Calculated properties

According to r2SCAN, a (310)-oriented ordered Ge$_{0.875}$Si$_{0.125}$ surface in P$\bar{4}$3m has a surface energy σ of 1.22 J/m^2.
At the the study of a defect (r2SCAN+rVV10, against HSE06's band edges) level, the point defect I$_{\mathrm{i}}$ in Cd$_{2}$HgTe$_{3}$ in Cc shows a defect formation enthalpy at mid-gap E$_{F}$ under the growth conditions most favourable to the defect of 2.50 eV and an interstitial formation energy at mid-gap (elemental reference) of 1.44 eV.
At the r2SCAN level, the (01-12) surface of Hg8Zn7TiO16 in C2/m shows a surface energy σ of 0.37 J/m^2.
At the r2SCAN level, Cu$_{4}$Sc$_{2}$CaSi$_{4}$ in Immm shows a formation energy of -0.57 eV/atom.
At the r2SCAN level, Y6BiS3 in P21/m (remark: the magnetic order is undecided) shows a maximum on-site magnetic moment of 0.14 μ_B, a μ$_{0M}$ of 0.05 T and a magnitude of the spin polarisation of the Fermi-level density of states of 7 %.
According to r2SCAN, CdZn2Te3 in Imm2 has an ε$_{elec}$ from r2SCAN of 7.78.
At the RPBE level, a (100)-oriented Hf$_{2}$Ge surface in I4/mcm (slab: large) shows a ΔE_CO* (RPBE) of -2.715 eV.
At the r2SCAN+U level, Mg3Co3(AsO4)4 in P21/c shows a ρ$_{calc}$ of 4.24 g/cm^3 and a ΔE vs. competing phases of 38 meV per atom.
According to r2SCAN, YHf3BN3 in Pm-3m has a shear modulus μ of 175 GPa and a Young's modulus of 416 GPa.
At the r2SCAN level, Ni$_{4}$Dy$_{3}$Si$_{4}$ in Immm shows a cell volume per atom of 16.4 Å³/atom.
At the r2SCAN level, ZrHf$_{3}$N in Cm shows a net spin moment of 0.00 μ_B/atom.
When CuSbS2 (Pnma) is measured, the bulk modulus is 49 GPa (single crystal, synchrotron single-crystal XRD in neon). According to r2SCAN, CuSbS$_{2}$ in Pnma has a bulk elastic modulus of 21 GPa.